[PBEsol] ordered Hf0.5Zr0.25Ti0.25N in R-3m, no. 166: bulk modulus = 276 GPa
[r2SCAN] tungsten dioxide in Fm-3m, no. 225, Sc dopant on a W site (Sc_W), 1-in-8 replacement: lattice constant a = 4.914 Å, mean distance from the doped site to its 8 nearest neighbours = 2.229 Å, change in volume per atom = 0.653 %
[SCAN+rVV10] mercuric telluride in F-43m, no. 216, P dopant on a Te site (P_Te), 1-in-16 replacement: substitution energy = 0.75 eV
[mBEEF] Cu2SiS2Se in Imm2, no. 44, (010) facet, thickness t = 22.0 Å: electron affinity = 4.13 eV
[HISS+SOC] LaPTe, film with its surfaces parallel to the (010) planes, ~8 Å thick, indexed on the ordered crystal's axes, outermost Te replaced by Se: calculated band gap = 0.42 eV
[r2SCAN] CoPt5 in P-62m, no. 189: volume = 14.9 Å³/atom
[PET-OMat-S (machine-learned potential)] Pd5Te2 in C2/m, no. 12, (001) facet, thickness t = 11.8 Å (remark: doubtful: a label or description may not fit the structure that was computed): surface energy = 0.59 J/m2
[optB88-vdW] palladium silicide in Fm-3m, no. 225: density of states within about 0.4 eV of the Fermi level = 0.459 states/eV per atom
[r2SCAN+D3(BJ)] Cd4Zn3S6Se in R3m, no. 160, neutral Cd-site vacancy (V_Cd) (site 2 of 4), 42-atom supercell (remark: doubtful: the moment doesn't fit the electron count, so bands are partly filled on this k-mesh): net spin moment of the cell = 0.501 μB, largest spin moment on one atom = 0.109 μB
[SevenNet-l3i5 (machine-learned potential)] SrMgSn in Pnma: volume = 30.1 Å³/atom; vs measured: volume 29.35 Å³/atom (diffraction)
[HSE06] ordered In0.75Ga0.25Sb0.25As0.75 in Pm, no. 6: formation energy = -0.24 eV/atom
[r2SCAN] NpAl2 in Fd-3m, no. 227 (remark: doubtful: the cell isn't fully relaxed): density of states within about 0.4 eV of the Fermi level = 1.990 states/eV per atom, spin polarisation near the Fermi level = 79.31 %, largest spin moment on one atom = 4.113 μB; vs measured: ordered moment 1.51 μB (polycrystal, for Np, Mössbauer hyperfine field)
[LAK] Heusler Co2MnGa, Re dopant on a Mn site (Re_Mn), 25% Re-doped: density of states within about 0.4 eV of the Fermi level = 0.767 states/eV per atom, spin polarisation near the Fermi level = -23.55 %, net spin moment of the cell = 18.92 μB, largest spin moment on one atom = 3.438 μB
[LDA] tetra-auricupride (AuCu), Pt dopant on a Cu site (Pt_Cu), 1-in-16 replacement: density of states within about 0.4 eV of the Fermi level = 0.289 states/eV per atom
[MGGAC] MgIrP in Pnma, no. 62, (100) facet, thickness t = 12.7 Å: work function = 4.58 eV
[PBEsol] Be2Hf in P6/mmm, no. 191, (11-20) facet, thickness t = 5.6 Å: density of states within about 0.2 eV of the Fermi level = 0.902 states/eV per atom